Calculated properties

formula; symmetry; case; experiment; method; remark; result
Sc3Hf2N4; R-3m; +0.5% strain applied along the [0001] axis; -; HSE; -; "N(E) within ~0.2 eV of EF 0.242 states/eV per atom; total energy per atom referenced to zero strain 0.294 meV per atom; uniaxial normal stress (compression negative) 1.480 GPa"
Co2AlGa2; P-3m1; same cell size and shape as Co2AlSi2; -; GGA-PBEsol; -; "N(E) within ~0.2 eV of EF 0.723 states/eV per atom; GH 95.44 GPa; isotropic Young's modulus in the Voigt–Reuss–Hill (VRH) scheme 251.8 GPa; C11 350.8 GPa; C12 169.8 GPa; C13 127.6 GPa"
V2TiSi2C5; P3m1; same cell size and shape as W2TiSi2C5; -; GGA-PBEsol; -; "N(E) within ~0.2 eV of EF 0.429 states/eV per atom; spin polarization P close to the Fermi level 19.75 %; largest local spin magnetic moment μ_spin 0.322 Bohr magnetons"
RbAg3Cl6; Cmmm; -; -; GGA-PBEsol; -; N(E) within ~0.2 eV of EF 0.366 states/eV per atom
ordered In0.5Al1.5SeTe2; Imm2; same cell size and shape as InSb3Se2Te4; -; GGA-PBEsol; doubtful: a control may not isolate what it is meant to, or may not be quite as described; N(E) within ~0.2 eV of EF 0.485 states/eV per atom
Ta2Ag; Fmmm; -; -; GGA-PBEsol; -; "N(E) within ~0.2 eV of EF 0.671 states/eV per atom; mean magnitude of the group velocity on the Fermi surface 4.559 10⁵ m/s; GH 59.50 GPa; isotropic Young's modulus in the Voigt–Reuss–Hill (VRH) scheme 160.6 GPa; Poisson's ratio (Hill) 0.349; polycrystalline P-wave velocity 4.129 km/s"
Mg4Pt2GaPb; P-6m2; -; -; LDA; -; N(E) within ~0.2 eV of EF 0.208 states/eV per atom
UCu2Ge2; P4/nmm; -; UCu2Ge2 (ThCr2Si2 type, I4/mmm): ordered moment = 1.6 μB (for U); HSE12s; -; "N(E) within ~0.2 eV of EF 0.198 states/eV per atom; spin polarization P close to the Fermi level 29.95 %; largest local spin magnetic moment μ_spin 2.045 Bohr magnetons"
Sc4Pd2AgIn; R-3m; (11-20) plane strained biaxially by +1%; -; rMS-RPBEl; -; N(E) within ~0.2 eV of EF 0.626 states/eV per atom
WCo2Al; Fm-3m; -; -; HSE; -; "N(E) within ~0.2 eV of EF 0.309 states/eV per atom; spin polarization P close to the Fermi level 94.01 %; largest local spin magnetic moment μ_spin 1.477 Bohr magnetons"
CoPt; Pnma; -; "CoPt (P4/mmm): ordered moment = 1.7 μB (powder, for Co, neutron diffraction); CoPt (phase not stated): Young's modulus = 196.13 GPa (tempered after quenching, partly ordered)"; r²SCAN; -; "N(E) within ~0.2 eV of EF 0.626 states/eV per atom; spin polarization P close to the Fermi level -57.59 %; GH 76.01 GPa; isotropic Young's modulus in the Voigt–Reuss–Hill (VRH) scheme 205.7 GPa; largest local spin magnetic moment μ_spin 2.157 Bohr magnetons; Poisson's ratio (Hill) 0.353"
ZrMoSi2C4; P3m1; -; -; LDA; -; N(E) within ~0.2 eV of EF 0.313 states/eV per atom
Sr2PtZn; P2_1/m; -; -; LDA; -; N(E) within ~0.2 eV of EF 0.510 states/eV per atom
Mg2LuAu2Ga2; R-3m; on the lattice of Mg2ScAu2Ga2; -; MS2; -; N(E) within ~0.2 eV of EF 0.356 states/eV per atom
Ti5VC2; Pm; -; -; GGA-PBEsol; -; N(E) within ~0.2 eV of EF 0.794 states/eV per atom
CrCu3; Pmmn; same cell size and shape as CrRh3; -; TM; -; "N(E) within ~0.2 eV of EF 0.630 states/eV per atom; spin polarization P close to the Fermi level 19.74 %; largest local spin magnetic moment μ_spin 3.355 Bohr magnetons"
ordered Sr0.5Ca0.5As2; C2/m; -; -; r²SCAN; -; N(E) within ~0.2 eV of EF 0.358 states/eV per atom
CoNiGe2Si2; R3m; -; -; rSCAN; -; N(E) within ~0.2 eV of EF 0.188 states/eV per atom
manganese aluminum; Pm-3m; (110) plane strained biaxially by -0.5%; unstrained MnAl (τ, P4/mmm): ordered moment = 1.94 μB (for Mn); GGA-PBEsol; -; "N(E) within ~0.2 eV of EF 1.034 states/eV per atom; mean magnitude of the group velocity on the Fermi surface 2.650 10⁵ m/s; spin polarization P close to the Fermi level -82.48 %; largest local spin magnetic moment μ_spin 1.813 Bohr magnetons; total energy per atom referenced to zero strain 0.606 meV per atom; half-trace of the in-plane stress tensor (compression negative) -1.554 GPa"
CaCo2As2; I4/mmm; same cell size and shape as YCo2As2; unstrained CaCo2As2 (I4/mmm): ordered moment = 0.37 μB (for Co, 10 K, saturation magnetisation); r²SCAN; -; "N(E) within ~0.2 eV of EF 0.425 states/eV per atom; spin polarization P close to the Fermi level 13.07 %; largest local spin magnetic moment μ_spin 0.851 Bohr magnetons; orbital moment m_orb of the most strongly magnetic element 0.025 Bohr magnetons"
ordered In0.75Al0.25P; R-3m; +3% strain applied along the [0001] axis; -; GGA-PBEsol; doubtful; "N(E) within ~0.2 eV of EF 0.486 states/eV per atom; total energy per atom referenced to zero strain 4.226 meV per atom"
ErZrCo2; Amm2; -; -; GGA-PBEsol; -; "N(E) within ~0.2 eV of EF 2.210 states/eV per atom; mean magnitude of the group velocity on the Fermi surface 0.943 10⁵ m/s; spin polarization P close to the Fermi level -67.58 %; largest local spin magnetic moment μ_spin 2.630 Bohr magnetons; energy relative to the P4/mmm phase 69.16 meV per atom"
CaPt2AlSn; P4/nmm; -; -; r²SCAN; -; "N(E) within ~0.2 eV of EF 0.544 states/eV per atom; C11 112.7 GPa; C12 79.24 GPa; C13 107.7 GPa; C33 161.8 GPa; C44 35.07 GPa"
TiIr; P4/mmm; -; -; GGA-PBEsol; -; "N(E) within ~0.2 eV of EF 0.978 states/eV per atom; mean magnitude of the group velocity on the Fermi surface 4.304 10⁵ m/s"
NbNi2; Fd-3m; +1.6% biaxial strain in the (001) plane; -; LDA+SOC; -; N(E) within ~0.2 eV of EF 1.689 states/eV per atom
trimanganese silicide; Pm-3n; same cell size and shape as Mo3Si; unstrained Mn3Si (Heusler type, Fm-3m): ordered moment = 0.2 μB (for Mn, Mn II site, approximate); r2SCAN+SOC; -; "N(E) within ~0.2 eV of EF 0.659 states/eV per atom; largest local spin magnetic moment μ_spin 3.660 Bohr magnetons; magnitude of the largest atomic orbital magnetic moment 0.002 Bohr magnetons"
Ca2PdGa3Al4; P-4m2; -; -; WC; -; N(E) within ~0.2 eV of EF 0.340 states/eV per atom
NiFe3O6; Cmmm; -; -; HSE; not the ground state; "N(E) within ~0.2 eV of EF 0.102 states/eV per atom; spin polarization P close to the Fermi level -100 %; largest local spin magnetic moment μ_spin 2.625 Bohr magnetons"
MgYAg2; P4/mmm; -; -; SG4; -; "N(E) within ~0.2 eV of EF 0.596 states/eV per atom; mean magnitude of the group velocity on the Fermi surface 5.578 10⁵ m/s"
GeSiCSn; Pmm2; -; -; r²SCAN; -; N(E) within ~0.2 eV of EF 0.148 states/eV per atom
Ti4PtGa; I422; (110) plane strained biaxially by +0.8%; -; r²SCAN; -; "N(E) within ~0.2 eV of EF 1.234 states/eV per atom; total energy per atom referenced to zero strain 0.581 meV per atom; half-trace of the in-plane stress tensor (compression negative) 0.833 GPa"
Zr5WZn2; I4/mmm; (110) in-plane biaxial strain of -3%, no out-of-plane cell relaxation; -; HSE; -; N(E) within ~0.2 eV of EF 0.821 states/eV per atom